Simulation summary

Within SevenNet-l3i5 (machine-learned potential), AlB2-type ZrB2 (+2% axial strain along [0001] at fixed cross-section) is found to have a strain energy of 5.349 meV/atom and a uniaxial stress σ (positive in tension) of 8.093 GPa.
Within vdW-DF3-opt1, monoclinic Pt2TaTe6 (C2/m) is found to have a density of states within about 0.2 eV of the Fermi energy of 0.630 states/eV per atom.
Within EAM (force field), tetragonal Ag7Cu (P4/mmm) (remark: without LO-TO splitting) is found to have a highest Γ-point phonon frequency of 197 cm⁻¹.
trigonal MoPt3Se5Te3 (P3m1) was studied in r2SCAN+rVV10, where its theoretical energy band gap equals 0.0 eV.
tetragonal FeCuAl (P4/nmm) (parallel (FM) spin order) was studied in SCAN+rVV10, where its largest local spin magnetic moment μ_spin equals 2.295 Bohr magnetons.
Within HSE06, TiNb4Mo5 (P4/mmm) (remark: doubtful) is found to have a density of states within about 0.2 eV of the Fermi energy of 0.668 states/eV per atom.
Within HSE06, chalcopyrite AgGaTe2 is found to have a theoretical energy band gap of 1.2 eV. Experimentally, AgGaTe2 (I-42d) has a band gap of 1.32 eV (chalcopyrite, 298 K, direct).
rhombohedral Hg2Zn2S3Te (R3m) (biaxially strained by +1% in the (11-20) plane) was studied in PET-MAD-S 1.6 (machine-learned potential), where its cell volume per atom equals 25 Å³ per atom.
stannite Cu2ZnSiS4 (I-42m) was studied in PBEsol (remark: doubtful: it relaxed to a cell whose proportions differ from the given one's by over 8%), where its cell volume per atom equals 18 Å³ per atom. When Cu2ZnSiS4 (Pmn21) is measured, the volume is 18.26 Å³/atom (296 K, diffraction).
Within rVV10, C5H7I2N5 (Pnma) is found to have a CBM effective mass of 2.68 m_e.
monoclinic MgIn2Se2Te2 (C2) (biaxially strained by -3.6% in the (001) plane) was studied in HSE06, where its CBM effective mass equals 0.18 m_e.
tetragonal K2HgSiSe4 (I-42m) was studied in HSE06, where its theoretical energy band gap equals 2.8 eV.
tetragonal Nb3Au2 (I4/mmm) was studied in r2SCAN+SOC, where its enthalpy of formation equals -0.2 eV per atom.
Within r2SCAN, LuRu2GeC (Cmcm) is found to have a density of states within about 0.2 eV of the Fermi energy of 0.463 states/eV per atom.
rhombohedral Pb2CdSnTe4 (R3m) (pressure: 1 GPa) was studied in PBEsol, where its cell volume per atom equals 31 Å³ per atom.
Within HSE06@PBE, orthorhombic Cd4SeTeS2 (Amm2) (+1.6% (100) biaxial strain, out-of-plane dimension fixed) is found to have a theoretical energy band gap of 0.9 eV.
monoclinic BaCdTiSe4 (P21/m) (biaxially strained by -1% in the (100) plane) was studied in r2SCAN, where its lattice parameter a equals 6.454 angstrom, its unit-cell edge length b equals 7.473 angstrom, its unit cell dimension c equals 8.687 angstrom, its density ρ equals 5.013 g/cm3, its nearest-neighbor distance averaged over all atoms equals 2.547 angstrom and its smallest first-neighbour distance of titanium equals 2.385 angstrom.
orthorhombic Mg2SbAs3 (Cmc21) was studied in PBEsol (remark: without LO-TO splitting), where its highest Γ-point phonon frequency equals 283 cm⁻¹.
Within r2SCAN, orthorhombic AgGaSnSe4 (Imma) is found to have a bulk modulus B_0 of 63 GPa.
monoclinic Ca2CdO3 (C2/c) was studied in PBEsol (remark: doubtful), where its m_h* (harmonic average over directions) equals 1.585 m_e.
Within PBEsol, tetragonal ScTa2Ga4 (I4/mmm) (biaxially strained by -1.5% in the (001) plane) is found to have a cell volume per atom of 17 Å³ per atom.
tetragonal Na3GaI4 (I4/mmm) was studied in LDA, where its m_h* (harmonic average over directions) equals 0.358 m_e.
Within HSE06, C38-type MnAlGe (uniaxial [100] strain of -1%) (remark: doubtful) is found to have a strain energy of 0.593 meV/atom and a uniaxial stress σ (positive in tension) of -1.269 GPa.
Mg2Y2MnS6 (C2/m) (on the lattice of Mg2Sc2MnS6) was studied in r2SCAN, where its CBM effective mass equals 0.44 m_e.